Computed values

[PBEsol] diplatinum silicide in I4/mmm, silicon-site bismuth, on 1 of 8 sublattice sites: DOS near EF (about ±0.4 eV) = 0.253 states/eV per atom
[WC] PbSe in Cmcm, sheet, 1 layer: EA = 3.2 eV; vs experimental value: PbSe (Fm-3m): electron affinity = 4.2 eV
[MS2] titanium tantalum tungsten nitride Ti2TaWN4 in P3m1, nitrogen-site oxygen (next to 3 Ti and 3 W), on 1 of 16 sublattice sites (remark: doubtful: it includes the strain energy of another functional's geometry): substitutional energy = -0.8 eV
[SevenNet-0 (machine-learned potential)] ordered Ta0.5Nb0.5 in Cmme: ΔEf = 0.0 eV/atom
[rev-vdW-DF2] ordered NiS0.5Se0.5 in P4mm, freestanding sheet, 5-layer: DOS near EF (about ±0.2 eV) = 1.201 states/eV per atom
[PET-MAD-S 1.6 (machine-learned potential)] In3Al2As2Sb3 in R3m: GH = 24.74 GPa, aggregate Young's modulus Y (VRH) = 63.81 GPa, stiffness matrix element C11 = 85.75 GPa, stiffness matrix element C12 = 33.13 GPa, stiffness matrix element C13 = 29.16 GPa, stiffness matrix element C33 = 100.5 GPa
[PBE+D3(BJ)] molybdenum ditelluride in P2_1/m, freestanding sheet, 2-layer: nearest-neighbor distance averaged over all atoms = 2.725 Å, z_max − z_min of the atomic positions = 10.73 Å, average spacing between neighboring layers = 6.630 Å
[PET-OMAD-S (machine-learned potential)] ordered Hf0.5Ti0.5O2 in P2_1: atomic volume = 10 Å³/atom
[vdW-DF-cx] HfSSe in P63mc (remark: doubtful): DOS near EF (about ±0.2 eV) = 0.122 states/eV per atom
[PBEsol] ZrTiS4 in P21/m, (010) surface, 3.7 Å film: surface energy per unit area = 0.4 J/m^2
[PBEsol] InGaAlN3 in P3m1, neutral Al-on-Ga antisite (site 1 of 2), 36-atom cell: calculated widest DOS gap near the Fermi level EF = 0.762 eV, calculated HOMO-LUMO energy gap ΔEHL = 0.762 eV
[HSE06@PBE] anhydrite-type NaO4Cl: calculated electronic band gap = 7.5 eV
[PBEsol] ordered LiMg0.75Cd0.25 in R-3m, magnesium-site zinc (8-fold site), on 1 of 12 sublattice sites (remark: doubtful: it includes the strain energy of another functional's geometry): substitutional energy = 0.1 eV
[r²SCAN] In2GaSbAs2 in P3m1, neutral antimony vacancy (next to 3 Ga and 1 In), 36-atom cell, μi = μi(pure element): E_f = 2.6 eV
[PBEsol+D3(BJ)] 3C-silicon carbide in F-43m: calculated widest DOS gap near the Fermi level EF = 1.251 eV, calculated HOMO-LUMO energy gap ΔEHL = 1.251 eV; vs experimental value: band gap = 2.3 eV
[LDA] ordered W0.5Mo0.5Si2(100) in Cmmm, film thickness 4.5 Å: nearest-neighbor distance averaged over all atoms = 2.505 Å, film thickness measured between the outermost atomic centers = 2.418 Å, minimum distance between any two atoms = 2.504 Å
[PBE] scandium tantalum gallium arsenide Sc2Ta2GaAs in F222, neutral antisite gallium on the arsenic sublattice, 36 atoms/cell: avg. 1NN radial relaxation around the defect (+ outward, − inward) = -0.004 Å, maximum host-atom displacement = 0.059 Å
[PBEsol] L12 AlFe3(111) in Pm-3m, film thickness 10.4 Å: surface energy per unit area = 2.4 J/m^2
[SevenNet-0 (machine-learned potential)] indium copper oxide InCu3O2 in R-3m (remark: doubtful: it relaxed to a cell whose proportions differ from the given one's by over 8%; without LO-TO splitting): top zone-centre optical mode = 572 cm^-1
[LDA] Sn4SiGe3 in Pm, neutral Sn vacancy (site 1 of 4), 32-atom cell: DOS near EF (about ±0.4 eV) = 0.287 states/eV per atom
[HSE06@PBE] ordered GaP0.4As0.6(010) in Cm, film thickness 7.9 Å (remark: doubtful: the k-points may have missed a band edge, or a crossing of bands): calculated lowest direct band-gap energy E_dir = 1.952 eV; vs experimental value: bulk GaP0.4As0.6 (alloy, F-43m): band gap = 1.91 eV (300 K)
[PBEsol] Ge4H, freestanding sheet: ionisation energy = 4.4 eV
[PET-MAD-S 1.6 (machine-learned potential)] hafnium titanium carbide Hf2TiC3 in P-3m1, (10-10) surface plane, film thickness 8.4 Å: surface energy per unit area = 4.1 J/m^2
[PBEsol] lithium carbide LiC in Immm, carbon-site phosphorus, on 1 of 16 sublattice sites: unit cell dimension a = 3.586 Å, b-axis length = 4.881 Å, c-axis length = 5.370 Å, mean distance between the dopant and the closest atom = 1.629 Å, relative change in volume per atom = 3.100 %